[DFT-r2SCAN] RbKTe in No. 129: density = 3.128 g/cm³, mean distance to the nearest neighbour = 3.529 Å, lattice constant a = 5.417 Å, lattice constant c = 9.123 Å, mean distance from the K site to its 4 nearest neighbours = 3.475 Å
[DFT-PBEsol] Sr2Ga2Al2TeS7 in Cm: volume = 24 Å³/atom
[DFT-HSE06] Ba3CoO6 in No. 12, at the lattice parameters of Ba3IrO6: largest spin moment on one atom = 1.770 μB
[DFT-HSE06] Ta2GaC in R3m: volume = 14 Å³/atom
[PET-OMat-S (machine-learned potential)] Sc4Ir in No. 2: volume = 22 Å³/atom
[DFT-PBEsol] HfAsP in P4/nmm: volume = 17 Å³/atom
[SevenNet-0 (machine-learned potential)] KLi2SbS4 in I-42m (remark: without LO-TO splitting): highest zone-center phonon = 344 cm-1
[DFT-PBEsol] CaCd2Ga2N4 in No. 8: bulk modulus = 121 GPa
[HSE03] VTiSi in No. 139: calculated band gap = 0.0 eV
[DFT-PBEsol] Lu2NS in No. 160, at the lattice parameters of Sc2NS: resistivity times mean free path, ρλ (in the basal plane) = 11.99 10⁻¹⁶ Ω m², resistivity times mean free path, ρλ (along c) = 46.23 10⁻¹⁶ Ω m²
[PET-OMat-S (machine-learned potential)] BaSrH3Cl in No. 12: bulk modulus = 33 GPa
[PET-OMat-S (machine-learned potential)] SiW in P4/nmm (remark: without LO-TO splitting): highest zone-center phonon = 382 cm-1
[EAM (force field)] Ta2Co in No. 140, -2% (001) biaxial strain: volume = 16 Å³/atom [measured: unstrained Ta2Co (I4/mcm): volume = 15.49 Å³/atom (diffraction)]
[DFT-PBEsol] ZrGeSiN4 in No. 74: electron effective mass = 0.36 m_e
[r2SCAN+D3(BJ)-ATM] aluminium tantalate in No. 216, at the lattice parameters of GaTaO4: calculated smallest direct gap = 5.482 eV
[r2SCAN+D4] ordered Cs0.5Rb0.5AlS2 in No. 5: hole mass (harmonic mean over directions) = 1.793 m_e, highest zone-centre vibration of the computed cell = 530.5 cm⁻¹, energy of mixing from RbAlS2 and CsAlS2 in the C2/c structure = 4.013 meV/atom
[DFT-r2SCAN] Sc2CuAgSn2S6 in No. 8, +2% [100] uniaxial strain, lateral dimensions fixed: mean distance to the nearest neighbour = 2.440 Å, shortest distance from Cu to its first shell of neighbours = 2.270 Å, longest distance from Cu to its first shell of neighbours = 2.386 Å
[SCAN] SrMo2Si2C in No. 123, +3.6% shear, axes [100] and [001]: density of states within about 0.2 eV of the Fermi level = 0.403 states/eV per atom
[SCAN] Nb4V3WAl4 in P2/m (remark: doubtful: it includes the strain energy of another functional's geometry): formation energy = -0.2 eV/atom
[GFN1-xTB (tight binding)] ordered Sc0.125Ga0.75Al0.125N in No. 111: elastic constant C44 = 58.03 GPa, Poisson's ratio (Hill average) = 0.299, longitudinal speed of sound in a polycrystal = 5.731 km/s, transverse speed of sound in a polycrystal = 3.070 km/s, elastic Debye temperature = 441.0 K
[DFT-PBEsol] HgAl4As4Se in No. 160 (remark: without LO-TO splitting): highest zone-center phonon = 383 cm-1
[OFR2] LaTiAu2Zn in I-4m2: volume = 21 Å³/atom
[PBEsol+SOC] ordered Mn3In0.5Ga0.5C in No. 225: density of states within about 0.2 eV of the Fermi level = 1.133 states/eV per atom, largest spin moment on one atom = 2.672 μB, largest orbital moment on one atom, in size = 0.037 μB
[HSE06+D3] elemental selenium in No. 154: calculated smallest direct gap = 2.350 eV [measured: Se (β, P21/c): band gap = 1.74 eV]